When RhCu (P-3m1, No. 164) (m/n superlattice, m = 3, n = 3) is calculated with DFT-PBEsol, the crystal density is 10.95 g/cm3, the mean nearest-neighbour (NN) spacing is 2.560 Å, the lattice parameter a is 2.638 Å, the lattice parameter c is 12.56 Å, the Rh–neighbour distance averaged over the 12 closest atoms is 2.640 Å and the Cu–neighbour distance averaged over the 12 closest atoms is 2.588 Å.
When Cd₄TeSSe₂ (P3m1, No. 156) (m/n superlattice, m = 1, n = 1) is calculated with PBE+D3(BJ), the volume per atom is 30 Å^3/atom.
When GaAlN₂ (P-3m1, No. 164) (m/n superlattice, m = 2, n = 2) is calculated with HSE06@PBE, the computed E_gap is 3.1 eV.
When a sheet of Sb2Se2Te is calculated with DFT-r2SCAN (remark: doubtful: it includes the strain energy of another functional's geometry), the enthalpy of formation is -0.2 eV per atom.
When a freestanding sheet of SbNbC₂ (bilayer, 0° twist, Sb atop Nb) is calculated with PBE+D3(BJ), the lattice parameter a is 3.411 Å, the mean nearest-neighbour (NN) spacing is 2.099 Å, the distance between the outermost atomic planes is 9.838 Å and the distance between the centres of the two layers is 6.200 Å.
When MoWGe2Si2 (P4mm) (2 + 2 superlattice) is calculated with TPSS (remark: doubtful: the k-mesh, or the interpolation on it, may be too coarse), the mean density of states in a window of roughly ±0.4 eV centred on E_F is 0.178 states/eV per atom.
We ran rVV10 on a freestanding sheet of GaInS₂ (2L, θ = 0°, S-over-hollow registry) (remark: doubtful) and found that its ionisation energy is 6.5 eV.
When Ba₂F₂BrCl (P4mm, No. 99) (m/n superlattice, m = 1, n = 1) is calculated with PBE+SOC, the computed E_gap is 5.4 eV.
We ran DFT (LDA) on Zn₂CdMgS₄ (P3m1, No. 156) (m/n superlattice, m = 1, n = 1) and found that its computed E_gap is 1.5 eV.
We ran SevenNet-0 (machine-learned potential) on Y2HfTiC8 (Pmmm) (1 + 1 superlattice) and found that its enthalpy of formation is 0.1 eV per atom.
We ran PBE+D3(BJ) on a freestanding sheet of InS (bilayer, 180° twist, S above a hollow site) and found that its ionisation energy is 6.1 eV.
When SbAsS₂I₂ (Pmc2₁, No. 26) (m/n superlattice, m = 4, n = 4) is calculated with DFT (LDA) (remark: doubtful), the directionally averaged hole effective mass (harmonic mean) is 1.034 m0.
When AlGaCO (P3m1) (3 + 3 superlattice) is calculated with DFT-r2SCAN (remark: doubtful: it includes the strain energy of another functional's geometry), the enthalpy of formation is -0.9 eV per atom.
We ran DFT-r2SCAN on TaNbC2 (P-6m2) and found that its mean density of states in a window of roughly ±0.4 eV centred on E_F is 0.720 states/eV per atom.
We ran DFT-r2SCAN on a sheet of SnSe2 (two layers, parallel, Se over Sn) and found that its E_vac − E_CBM is 5.4 eV.
When ZrCl₄ (P2/c, No. 13) is calculated with r2SCAN+D3(BJ), the Zr–neighbour distance averaged over the 6 closest atoms is 2.498 Å.
We ran HSEsol on a freestanding sheet of WS₂ and found that its E_vac − E_CBM is 3.7 eV.
When SnGeO4 (P-421m) (2 + 2 superlattice) is calculated with DFT-HSE06, the computed E_gap is 2.9 eV.
When Hf2SiGeO8 (Cmmm) (1 + 1 superlattice) is calculated with SevenNet-l3i5 (machine-learned potential), the enthalpy of formation is -2.7 eV per atom.
We ran optB88-vdW on 2H delafossite GaCuO₂ and found that its effective mass of electrons is 0.47 m0.
When epsilon-Ti2N (P42/mnm) is calculated with LAK, the mean density of states in a window of roughly ±0.4 eV centred on E_F is 0.454 states/eV per atom.
We ran vdW-DF-cx on MoSeS (Pc, No. 7) (m/n superlattice, m = 2, n = 2) and found that its computed E_gap is 0.7 eV. Measurements on MoSeS (P3m1) find an optical gap of 1.78 eV (film, 1 layer, 0 K, photoluminescence of the neutral exciton).
We ran DFT-PBEsol on ZnGeAsP (P-4, No. 81) (m/n superlattice, m = 2, n = 2) and found that its effective mass of electrons is 0.06 m0.
When AgAl (P4/nmm, No. 129) (m/n superlattice, m = 2, n = 2) is calculated with DFT-PBE, the volume per atom is 17 Å^3/atom. As measured, AgAl (R-3m) has a volume of 17.18 Å³/atom (diffraction).
We ran DFT (LDA) on AlGaP₂ (Pmc2₁, No. 26) and found that its effective mass of electrons is 0.30 m0.
We ran PW91 on fcc Ag and found that its volume per atom is 18 Å^3/atom. In the lab, it shows a volume of 16.87 Å³/atom (diffraction).
When Sn₂Pb₂TeSSe₂ (P4/mmm, No. 123) (m/n superlattice, m = 2, n = 2) is calculated with DFT-r2SCAN, the volume per atom is 29 Å^3/atom.
When Hf₂CN (R-3m, No. 166) is calculated with SCAN, the mean density of states in a window of roughly ±0.4 eV centred on E_F is 0.226 states/eV per atom.
We ran DFT-r2SCAN on Zr2TaNbC2N2 (Pm) (1 + 1 superlattice) and found that its mean density of states in a window of roughly ±0.4 eV centred on E_F is 0.295 states/eV per atom.
When a freestanding sheet of Ga₂SeS (bilayer, 0° twist, S atop Se) is calculated with PBE+D3(BJ), the computed E_gap is 1.8 eV.
We ran PET-OMat-S (machine-learned potential) on NiPtSi₂ (Pmn2₁, No. 31) and found that its enthalpy of formation is -0.6 eV per atom.
We ran DFT-PBEsol on CoNi₃Fe₃Mn (Pmm2, No. 25) (m/n superlattice, m = 2, n = 2) and found that its mean density of states in a window of roughly ±0.4 eV centred on E_F is 1.206 states/eV per atom, its near-E_F spin polarization is -29.79 % and its highest spin moment of any atom is 2.825 Bohr magnetons.